First-principles data

## Ti<sub>3</sub>Na<sub>2</sub>O<sub>7</sub> (P2<sub>1</sub>/m, no. 11)
r2SCAN+D4 results
lattice constant a: 8.529 Å
lattice constant b: 3.777 Å
c lattice constant: 9.115 Å
unit cell parameter beta: 101.78 degrees

## rock-salt BaO (Fm-3m)
revTPSS results
compression modulus: 73 GPa
expt.: bulk modulus = 74.06 GPa (298 K, isothermal)

## monoclinic WZnO<sub>4</sub>
optB86b-vdW results
lattice constant a: 4.687 Å
lattice constant b: 5.748 Å
c lattice constant: 4.937 Å
unit cell parameter beta: 90.59 degrees
expt.: a = 4.68, b = 5.712, c = 4.933 Å (wolframite, powder x-ray diffraction, on the paper's own axes)

## BaTm2ZnO5 (Pnma)
PBE+D3 results
ε<sub>inf</sub>: 4.51

## MgBr<sub>2</sub> (P-3m1, no. 164)
revPBE results
remark: it relaxed far from the starting structure
atomic volume: 39 Å³ per atom

## demicheleite-(Cl) (BiSCl), structure relaxed with r2SCAN+rVV10
HSE06 results
calculated bandgap energy: 2.6 eV
expt.: band gap = 1.9 eV (powder)

## Al<sub>2</sub>FeO<sub>4</sub> (Fd-3m, no. 227)
PBE+U results
spin magnetic moment of Fe: 3.29 μ_B

## Na2CdGe2S6 (Cc)
r2SCANh results
calculated bandgap energy: 3.5 eV

## Tl<sub>3</sub>AsS<sub>4</sub> (Pnma, no. 62)
vdW-DF3-opt2 results
E<sub>form</sub>: -0.3 eV per atom

## delafossite FeCuO<sub>2</sub> (R-3m, no. 166)
vdW-DF-cx results
remark: the same as without the splitting, since it is a metal in vdW-DF-cx
frequency of the highest optical mode at Γ with LO–TO splitting: 680 cm⁻¹

## corundum-type Nb<sub>2</sub>Co<sub>4</sub>O<sub>9</sub>
r2SCANh results
remark: in its own antiferromagnetic order
net spin moment: 0.0 μB/atom

## Ir<sub>2</sub>Nd (Fd-3m, no. 227)
optB86b-vdW results
atomic volume: 19 Å³ per atom
expt.: volume = 18.33 Å³/atom (diffraction)

## rock-salt LaP (Fm-3m)
r²SCAN results
E<sub>coh</sub>: 5.49 eV per atom
expt.: cohesive energy = 1050 kJ/mol, or 5.441 eV per atom (heats of formation)

## Al<sub>2</sub>Yb (Fd-3m, no. 227), structure from r2SCAN relaxation
RPA results
E<sub>coh</sub>: 3.21 eV per atom

## SbO2 (Pna21)
HSE06, corrected for spin-orbit coupling results
calculated bandgap energy: 3.3 eV
expt.: band gap = 3.26 eV (powder, UV-vis absorption at room temperature)

## MnPS<sub>3</sub> (C2/m, no. 12), structure relaxed with r2SCAN+rVV10
r2SCAN+rVV10 with independent particles and HSE06's gap, where absorption reaches 1 per μm results
remark: by direct transitions alone, 0.12 eV above the indirect gap
calculated optical gap: 3.05 eV
expt.: band gap = 3.0 eV (monoclinic)